| Compound | Symmetry | System | Functional | Remark | Result | expt. |
|---|---|---|---|---|---|---|
| InAlPBi | R3m | -4.5% biaxial strain in the (0001) plane | DFT (LDA) | - | density of states within about 0.2 eV of the Fermi level 0.053 states/eV per atom; energy relative to the unstrained cell 46.87 meV/atom; mean in-plane stress, positive in tension -6.368 GPa | - |
| W4S7Se | P3m1 | -0.5% isotropic strain within the (0001) plane | PBE+D3(BJ) | - | volume 18 Å³ per atom | - |
| lithium cobalt niobium oxide (Li2Co3NbO8) | R-3m | -3% axial strain in the [1-100] direction | DFT (LDA) | doubtful | hole mass (harmonic mean over directions) 2.432 m_e | - |
| calcium copper vanadium fluoride (CaCuVF6) | P-31c | - | PBE+U | - | largest spin moment on one atom 1.990 μB | - |
| intermetallic Ni5Pd3 | I4/mmm | -0.5% isotropic strain within the (001) plane | DFT-PBE | - | calculated band gap 0.0 eV | - |
| AuCu3-type ScIn3 | Pm-3m | - | PET-OMAD-S (machine-learned potential) | - | bulk modulus 63 GPa | - |
| cesium barium lead iodide (Cs2BaPbI6) | P4/mmm | - | MACE-MPA-0+D3(BJ) (machine-learned potential) | without LO-TO splitting | highest zone-center phonon frequency 150 cm⁻¹ | - |
| In2SeS | R3m | - | DFT (LDA) | - | hole mass (harmonic mean over directions) 0.129 m_e; shear modulus (Hill average) 16.72 GPa; Young's modulus (Hill average) 42.73 GPa; elastic constant C11 78.04 GPa; elastic constant C12 26.24 GPa | - |
| zinc-blende TiC | - | - | DFT-PBEsol | - | density 3.867 g/cm³; mean distance to the nearest neighbour 2.029 Å; lattice constant a 4.685 Å; mean distance from the Ti site to its 4 nearest neighbours 2.029 Å | TiC (fcc, Fm-3m): density 4.94 g/cm³ |
| OsPSb | Pmn2_1 | - | HSE06@PBE | - | calculated smallest direct gap 1.543 eV | - |
| magnesium zinc oxide (MgZnO2) | R3m | - | PBE0 | - | calculated smallest direct gap 4.080 eV | MgZnO2 (alloy, P63mc): band gap 4.5 eV (film) |
| Fe6CoPd | Amm2 | +2.25% shear strain between [100] and [010] | PW91 | - | density of states within about 0.2 eV of the Fermi level 0.782 states/eV per atom; spin polarisation near the Fermi level -49.74 %; largest spin moment on one atom 2.717 μB | - |
| K5AgSe3 | P-62m | -1.5% biaxial strain in the (0001) plane | PBE+D3(BJ) | - | volume 34 Å³ per atom | - |
| palladium cobalt nickel oxide (PdCo2NiO4) | P2/m | -1.5% isotropic strain within the (100) plane | optB88-vdW | doubtful | density of states within about 0.2 eV of the Fermi level 0.224 states/eV per atom | - |
| GeSnSeTe | P-6m2 | - | DFT (LDA) | without LO-TO splitting | highest zone-center phonon frequency 232 cm⁻¹ | - |
| Cd3ZnPbSeTe4 | C222 | at the lattice parameters of Cd3ZnHgSeTe4 | rSCAN | doubtful | hole mass (harmonic mean over directions) 0.500 m_e | - |